Calculated properties

When Sr2NbInO6 (Fm-3m) (at 4.5 GPa) is calculated with DFT-LDA, the calculated band gap is 3.66 eV.

When Mn2Ni4CdGa (R-3m) is calculated with vdW-DF-cx (remark: doubtful: it includes the strain energy of another functional's geometry), the formation energy from the elements is -0.07 eV per atom.

When Bi4Cr3SrO12 (Im-3) is calculated with PBE+U, the magnetization M is 0.18 μB per atom.

When Hf8N5 (P-4m2) (+3.6% uniaxial deformation along [001]) is calculated with DFT (PBEsol) (remark: doubtful), the E_strain is 16.10 meV/atom.

In experiments on WSe2 (hexagonal, P63/mmc) at ambient pressure, a = 3.28, c = 12.98 Å and the density is 9 g/cm³. We ran PBE+D3(BJ) on 2H-tungsten diselenide (P63/mmc) (under 1.5 GPa) and found that its a is 3.263 Å, its length of lattice vector c is 12.58 Å, its density ρ is 9.789 g/cm^3, its average nearest-neighbor distance ⟨dNN⟩ is 2.528 Å, its min. Se–1NN distance is 2.528 Å and its longest Se–neighbour distance in the first coordination sphere is 2.528 Å.

When VTa3O10 (Cm) is calculated with HSE06 hybrid DFT, the calculated band gap is 2.05 eV.

When Ge2HfZrO6 (P4/mmm) is calculated with DFT (PBE) (remark: doubtful), the direction-averaged hole mass mh (harmonic mean) is 1.695 m_e.

When AgRbF3 (Pm-3m) (Cmmm symmetry prior to relaxation) is calculated with DFT-LDA, the formation energy from the elements is -2.03 eV per atom.

When W3ZrSi4 (Pmm2) is calculated with DFT (PBEsol), the density ρ is 10.23 g/cm^3, the average nearest-neighbor distance ⟨dNN⟩ is 2.546 Å, the a is 3.094 Å, the lattice parameter b is 7.639 Å, the length of lattice vector c is 5.187 Å and the mean radius of the first coordination shell around the tungsten site is 2.790 Å.

We ran DFT (PBE) on Bi2Zn3MgS (P4/mmm) (remark: without LO-TO splitting) and found that its highest phonon wavenumber at q = 0 (without LO–TO splitting) is 254 cm-1.

We ran DFT (PBE) on Mg2Hg4S5Se (P3m1) and found that its formation energy from the elements is -0.53 eV per atom.

When TiWO4 (P21/c) is calculated with DFT (PBEsol), the mean density of states in a window of roughly ±0.4 eV centred on EF is 0.548 states/eV per atom.

When InAuCa2O4 (P4/mmm) (lattice parameters set to Ca2AuGaO4 values) is calculated with RPBE, the mean density of states in a window of roughly ±0.2 eV centred on EF is 0.155 states/eV per atom.

Experiment gives CdS (F-43m) a volume of 24.81 Å³/atom (diffraction). We ran PBEsol+U on zincblende cadmium sulfide (F-43m) and found that its average volume per atom is 24.8 A^3/atom.

When In2GaAlAs4 (Pmm2) (-2.4% biaxial strain in the (100) plane) is calculated with DFT (PBEsol), the longest In–neighbour distance in the first coordination sphere is 2.595 Å and the (100) out-of-plane strain is 1.816 %.

We ran PET-OMAD-S (machine-learned potential) on Cu3CsS2 (P-3m1) and found that its average volume per atom is 26.1 A^3/atom.

We ran HSE06 hybrid DFT on antifluorite lithium sulfide (Fm-3m) and found that its calculated band gap is 4.33 eV.

We ran r2SCAN meta-GGA on Be3Cd3S5Se (P3m1) (+2% [0001] uniaxial strain, lateral dimensions fixed) and found that its electron effective mass m* is 0.27 m_e.

We ran PET-OMat-S (machine-learned potential) on GaInPAs (P3m1) and found that its formation energy from the elements is -0.24 eV per atom.

When HfSi2O6 (C222) is calculated with MACE-MPA-0+D3(BJ) (machine-learned potential), the average volume per atom is 16.9 A^3/atom.

We ran DFT (PBEsol) on Zr6BSnSi (P-62m) and found that its E − E(P-6 ordering) is 8.049 meV/atom.

We ran DFT (PBE) on Ge2CO6 (C222) (under 7.5 GPa) and found that its electron effective mass m* is 0.49 m_e.

When AgMn6Na2O12 (P-3) is calculated with r2SCAN meta-GGA, the magnetization M is 1.00 μB per atom.

When AuLiCl2 (R-3m) (lattice parameters set to LiAgCl2 values) is calculated with r2SCAN meta-GGA, the calculated band gap is 1.30 eV.

We ran MACE-MPA-0 (machine-learned potential) on Sn2AuAgNi4 (P4/mmm) ((001) in-plane biaxial strain of +0.75%) and found that its average volume per atom is 14.8 A^3/atom.

We ran DFT (PBE) on ordered Si0.625Ge0.375 (P-43m) ((111) in-plane biaxial strain of -2.4%) and found that its average volume per atom is 20.7 A^3/atom.

We ran rev-vdW-DF2 on ReMo2WS8 (Pmm2) and found that its formation energy from the elements is -0.87 eV per atom.

We ran r2SCAN+D3(BJ) on GeSnSeTe (P-6m2) and found that its average volume per atom is 34.5 A^3/atom.

When stannite copper zinc germanium sulfide (lattice parameters set to Cu2ZnSnS4 values) is calculated with PET-MAD-S 1.6 (machine-learned potential), the second-order elastic constant C44 is 45.62 GPa.

We ran WC on AgNaCl2 (R3m) (remark: doubtful) and found that its direction-averaged hole mass mh (harmonic mean) is 1.082 m_e.

When CdK2F2Br2 (P4/mmm) is calculated with r2SCAN+D3(BJ), the electron effective mass m* is 0.44 m_e.

In experiments on WMoS2Se2 (alloy, P63/mmc), the optical gap is 1.74 eV (nanostructure, UV-Vis absorbance). When WMoS2Se2 (P3m1) (+1.2% biaxial strain in the (0001) plane) is calculated with GFN1-xTB (tight binding), the calculated band gap is 0.79 eV.